First-principles data

Crystal & Symmetry & System & Theory & Result & measured \\
\hline
Ca4H6BrCl & C2/m & -1.5% uniaxial strain along [010] & HSE & computed smallest direct gap 2.825 eV; energy relative to the unstrained cell 0.756 meV/atom; uniaxial stress, positive in tension -1.015 GPa & - \\
Zr2I5Cl & Amm2, #38 & - & r2SCAN+D3(BJ)-ATM & computed smallest direct gap 0.402 eV & - \\
Ag2LiPS4 & I-42m, #121 & - & HSE06@PBE & computed smallest direct gap 2.947 eV & - \\
Sr4Hf4O11 & Amm2 & on the lattice of Sr4Ti4O11 & v2-sregTM & computed smallest direct gap 1.121 eV & - \\
Bi4PbS7 & Cm, #8 & - & r2SCAN+rVV10 & computed smallest direct gap 1.028 eV & - \\
ZrP2O6F2 & P-3m1 & - & DFT-LDA & computed smallest direct gap 4.109 eV & - \\
Ge2SSe3 & Cm, #8 & - & rVV10 & computed smallest direct gap 0.868 eV & - \\
Hg5Zn3S8 & Pm, #6 & - & revPBE0 & computed smallest direct gap 1.930 eV & - \\
SnZnSb2 & I-42d, #122 & +1.6% [110] uniaxial strain & HSE & computed smallest direct gap 0.405 eV & unstrained SnZnSb2 (I-42d): band gap = 0.4 eV \\
C28H16N2 & C2/c, #15 & strained +2.4% in shear between [010] and [001] & rev-vdW-DF2 & computed smallest direct gap 1.559 eV & - \\
Ca2LiNaBr6 & R3, #146 & - & GGA-PBEsol & computed smallest direct gap 4.607 eV & - \\
Zn3LiKO4 & Cm, #8 & (001)-plane biaxial strain: +1% & GGA-PBEsol & computed smallest direct gap 1.586 eV & - \\